Compound; Space group; System; Method; Result; lab value
RbLaS2; R-3m; Se substituting for S, 1 in 14; HSE06@PBE; "calculated widest gap near the Fermi level 3.916 eV; calculated gap between filled and empty levels 3.916 eV"; RbLaS2 (R-3m): band gap 3.84 eV (doped, band edge in photoluminescence excitation)
zinc-blende aluminum nitride; -; As-for-N substitution (AsN), on 1 of 16 sublattice sites; HSEsol; "calculated widest gap near the Fermi level 2.418 eV; calculated gap between filled and empty levels 2.418 eV"; undoped AlN (zincblende, F-43m): band gap 5.4 eV (indirect)
Ti2IrNiSi2; Pmn21; (100) surface, 5.6 Å film; GGA-PBEsol; work function 4.6 eV; -
GaSe; -; As substituting for Se in a sheet, 1 in 18; GGA-PBEsol; ionization energy 5.5 eV; -